Calculations on tetragonal TiPd2 (I4/mmm, no. 139) (at 5 GPa) with WC yield a density of states within about 0.2 eV of the Fermi energy of 0.695 states/eV per atom and a ⟨vF⟩ of 3.284 10⁵ m/s.
With PET-OMAD-S (machine-learned potential), we obtain for tetragonal HfCrN (P4/nmm, no. 129) (+1% uniaxial strain along [001]) a strain energy Es of 1.291 meV/atom and a tension-positive uniaxial stress of 3.511 GPa.
Calculations on monoclinic GdY3Al4O12 (Pm, no. 6) with SevenNet-0 (machine-learned potential) yield a volume of 10.5 A^3/atom.
With LDA, we obtain for Hf2InC MAX phase (remark: doubtful: it includes the strain energy of another functional's geometry) a ΔHf of -0.80 eV/atom.
With HISS, we obtain for monoclinic ReSnTeS2Se (Cm, no. 8) (+3% biaxial strain in the (010) plane, other dimensions held) a density of states within about 0.4 eV of the Fermi energy of 0.262 states/eV per atom.
Calculations on infinite-layer SrCuO2 (P4/mmm, no. 123) (-1.5% uniaxial strain along [001]) with PBEsol+SOC yield a density of states within about 0.2 eV of the Fermi energy of 0.184 states/eV per atom and a ⟨vF⟩ of 6.594 10⁵ m/s.
With GAM, we obtain for trigonal Ga2Al4AsBi5 (P3m1, no. 156) (on the lattice of Ga2Al4AsSb5) a computed bandgap of 0.00 eV.
Calculations on tetragonal LuTi2Ir2 (I4/mmm, no. 139) with PBEsol yield a volume of 18.5 A^3/atom.
With SevenNet-l3i5 (machine-learned potential), we obtain for trigonal PdRu (P-3m1, no. 164) a bulk modulus of 219 GPa.
With PBEsol, we obtain for monoclinic YScNb3C4 (Cm, no. 8) (+2.4% biaxial strain in the (001) plane, other dimensions held) a density of states within about 0.2 eV of the Fermi energy of 0.384 states/eV per atom, a strain energy Es of 22.76 meV/atom and an average in-plane stress (tensile positive) of 10.80 GPa.
With PBEsol, we obtain for rhombohedral CrTi2HfN4 (R3m, no. 160) (at 2 GPa) a density of states within about 0.2 eV of the Fermi energy of 0.328 states/eV per atom, a DOS spin polarization near EF of -21.88 % and a largest atomic spin magnetic moment of 2.091 Bohr magnetons.
Calculations on rhombohedral ScCo2TaO6 (R3, no. 146) with PBEsol (remark: doubtful: the gap is so narrow that the bands may be inverted) yield a hole effective mass mh* harmonically averaged over directions of 1.031 m0.
Calculations on tetragonal Ti2MnAu9 (P4/mmm, no. 123) with optPBE-vdW yield a density of states within about 0.4 eV of the Fermi energy of 1.052 states/eV per atom, a DOS spin polarization near EF of 17.35 % and a largest atomic spin magnetic moment of 4.129 Bohr magnetons.
Calculations on hexagonal Sc2InSe (P63/mmc, no. 194) with PET-OMat-S (machine-learned potential) yield an elastic stiffness constant C44 of 45.80 GPa, a Voigt-Reuss-Hill Poisson ratio ν_VRH of 0.307, a vL (polycrystal) of 4.530 km s⁻¹, a speed of sound (shear waves, polycrystal) of 2.391 km s⁻¹ and a Debye temperature from elastic constants of 280.5 K.
With mBJ, we obtain for delafossite CuAlO2 (R-3m, no. 166) (+1% uniaxial strain along [1-100]) a computed minimum vertical band gap of 3.223 eV.
Experimentally, CdSe (cadmoselite, wurtzite type, P63mc) has a density of 5.66 g/cm³ (X-ray density). Calculations on hexagonal CdSe (P63/mmc, no. 194) with rev-vdW-DF2 yield a volumetric mass density of 5.713 g/cm3, an average nearest-neighbor distance of 2.669 angstrom, a length of lattice vector a of 4.623 angstrom, a length of lattice vector c of 6.010 angstrom and an average distance from the Cd site to its 4 nearest neighbors of 2.753 angstrom.
Calculations on Cs2SrTe2O8 (R-3m) with HSE06 yield a computed bandgap of 4.76 eV.
Calculations on rhombohedral CoAu6 (R-3m, no. 166) with PET-OMat-S (machine-learned potential) yield a softest optical mode frequency at q = 0 (negative if unstable) of 10.69 cm^-1.
Calculations on monoclinic MoW5Ir4Ni2 (Cm, no. 8) (+1.2% biaxial strain in the (001) plane) with SOGGA yield a density of states within about 0.4 eV of the Fermi energy of 0.769 states/eV per atom.
Calculations on Ac2HfN2S2 (I4/mmm) with DD-r2SCANH yield a computed minimum vertical band gap of 2.157 eV.
Calculations on orthorhombic Sn4SbAs2 (Ama2, no. 40) with PBEsol yield a volume of 29.5 A^3/atom.
With r2SCAN+rVV10, we obtain for orthorhombic C3H5I5NNb (Pna21, no. 33) an average electron effective mass of 3.57 m0.
With PBEsol, we obtain for EuNiSi3 (I4mm) (on the lattice of EuNiGe3) an average nearest-neighbor distance of 2.513 angstrom and a Si-site bond distance averaged over the first neighbor shell of 2.356 angstrom.
Calculations on orthorhombic SiSe2 (+3% biaxial strain in the (001) plane, other dimensions held) with LDA yield a softest optical mode frequency at q = 0 (negative if unstable) of 38.02 cm^-1.
With MACE-MPA-0 (machine-learned potential), we obtain for monoclinic Co7Ni3 (C2/m, no. 12) a volume of 10.9 A^3/atom.
Calculations on hexagonal Nb2AlN (P63/mmc, no. 194) (-1.2% biaxial strain in the (10-10) plane) with PBEsol yield a computed bandgap of 0.00 eV.
Calculations on tetragonal Zn2InSb2 (I4/mmm, no. 139) (-2.4% biaxial strain in the (110) plane) with r2SCAN yield a density of states within about 0.2 eV of the Fermi energy of 0.330 states/eV per atom, a strain energy Es of 1.948 meV/atom and an average in-plane stress (tensile positive) of -0.641 GPa.
With PBEsol, we obtain for GeSe2 (P41212) a volume of 26.2 A^3/atom.
Calculations on tetragonal Zr4Ni4LiAg (P4/mbm, no. 127) with r2SCAN yield a volumetric mass density of 7.177 g/cm3, an average nearest-neighbor distance of 2.650 angstrom, a length of lattice vector a of 7.181 angstrom and a length of lattice vector c of 6.412 angstrom.
Calculations on orthorhombic Zn7Cu (Fmmm, no. 69) with MACE-MPA-0 (machine-learned potential) (remark: without LO-TO splitting) yield a maximum zone-center phonon frequency (no LO-TO splitting) of 156 cm^-1.
As measured, ZrMo2O8 (C2/c) at ambient pressure has a volume of 13.00 Å³/atom (diffraction). With r2SCAN+rVV10, we obtain for trigonal ZrMo2O8 (P-3m1, no. 164) (at 3 GPa) a volume of 13.0 A^3/atom.
Calculations on HOF (P212121) with rev-vdW-DF2 yield a volume of 9.2 A^3/atom.